Computed values

compound	symmetry	case	functional	remark	result	observed
HfCuGe2	P4/nmm	-	PBEsol+SOC	-	electron-phonon resistivity at 300 K 22.0 micro-ohm cm	-
HoVO4	I41/a	at 300 K	DFT (r2SCAN)	-	frequency at which the normalised accumulated lattice thermal conductivity reaches 50% 65 1/cm; frequency at which the normalised accumulated lattice thermal conductivity reaches 90% 237 1/cm	-
GdScS3	Pnma	-	DFT (r2SCAN)	-	atomic volume 21.6 Å^3/atom	volume 21.24 Å³/atom (diffraction)
hexagonal CoO	-	-	r2SCAN+U	-	root-mean-square displacement of Co along one axis at 0 K 0.044 Å; root-mean-square displacement of O along one axis at 0 K 0.056 Å	-
RbV5S8	Cm	at 600 K	DFT (r2SCAN)	-	force from third-order IFCs as % of that from second-order IFCs at classical thermal displacements 24; percentage contribution of four-phonon processes to the scattering of heat-carrying phonons 15; wave-like tunneling share of κL in percent 12	-
CeVO4Cl	C2/m	-	DFT (r2SCAN)	-	specific heat cv at 298 K 0.479 J/g·K	-
Pt5TlAs	P4/mmm	holes	r2SCAN+SOC	The undoped crystal's own electrons and holes change the coefficient by 10 μV/K or more up to 10²⁰ per cm³ at 300 K, up to 10²¹ at 600 K and up to 10²¹ at 900 K, and the second set's often at heavier doping and lower temperature too. Those values, of which some even have their sign reversed, hang on the overlap, and on giving electrons and holes the same relaxation time. r2SCAN can close a real gap. HSE06 gives these bands no gap	Seebeck coefficient at 600 K and a carrier concentration of 1e+18 cm⁻³ -4 uV/K; Seebeck coefficient at 600 K and a carrier concentration of 1e+19 cm⁻³ -4 uV/K; Seebeck coefficient at 600 K and a carrier concentration of 1e+20 cm⁻³ -3 uV/K; Seebeck coefficient at 600 K and a carrier concentration of 1e+21 cm⁻³ 6 uV/K	-
Ga2GeSe	I-42d	holes	r2SCAN+SOC	The undoped crystal's own electrons and holes change the coefficient by 10 μV/K or more up to 10¹⁸ per cm³ at 900 K, and the second set's often at heavier doping and lower temperature too. Those values hang on the gap, and on giving electrons and holes the same relaxation time. r2SCAN usually makes a gap too narrow. HSE06 gives these bands a gap of 1.14 eV	Seebeck coefficient at 900 K and a carrier concentration of 1e+18 cm⁻³ 459 uV/K; Seebeck coefficient at 900 K and a carrier concentration of 1e+19 cm⁻³ 504 uV/K; Seebeck coefficient at 900 K and a carrier concentration of 1e+20 cm⁻³ 313 uV/K; Seebeck coefficient at 900 K and a carrier concentration of 1e+21 cm⁻³ 140 uV/K	-
MgMnSi2O6	C2/c	evaluated at temperature T = 600 K	r2SCAN+U	-	median group velocity of heat-carrying phonons along the direction of highest thermal conductivity 2.8 km s⁻¹; median relaxation time τ of the heat carriers in the direction of maximum thermal conductivity 0.76 ps	-
CaPtP	Pmc2_1	-	r2SCAN+SOC	The undoped crystal's own electrons and holes change the coefficient by 10 μV/K or more up to 10²⁰ per cm³ at 300 K, up to 10²⁰ at 600 K and up to 10²¹ at 900 K, and the second set's often at heavier doping and lower temperature too. Those values, of which some even have their sign reversed, hang on the overlap, and on giving electrons and holes the same relaxation time. r2SCAN can close a real gap. HSE06 gives these bands no gap	intrinsic electrical conductivity in the c direction divided by the relaxation time at room temperature 6.1 ×10¹⁸ per Ω m s; intrinsic electrical conductivity in the c direction divided by the relaxation time at 600 K 8.1 ×10¹⁸ per Ω m s; intrinsic electrical conductivity in the c direction divided by the relaxation time at 900 K 12 ×10¹⁸ per Ω m s	-
pyrochlore Y2Ti2O7	Fd-3m	-	DFT (r2SCAN)	-	root-mean-square displacement of Y along one axis at 298 K 0.103 Å; root-mean-square displacement of Ti along one axis at 298 K 0.099 Å; root-mean-square displacement of O along one axis at 298 K 0.076 Å	-
orthorhombic YF3	-	electrons	r2SCAN+SOC	-	Seebeck coefficient at 600 K and a carrier concentration of 1e+18 cm⁻³ -792 uV/K; Seebeck coefficient at 600 K and a carrier concentration of 1e+19 cm⁻³ -594 uV/K; Seebeck coefficient at 600 K and a carrier concentration of 1e+20 cm⁻³ -396 uV/K; Seebeck coefficient at 600 K and a carrier concentration of 1e+21 cm⁻³ -200 uV/K	-